DFT results

tetragonal rutile vanadium dioxide
functional: GGA-PBEsol
volume: 9.7 Å³ per atom
experimental value: volume 9.77 Å³/atom (diffraction)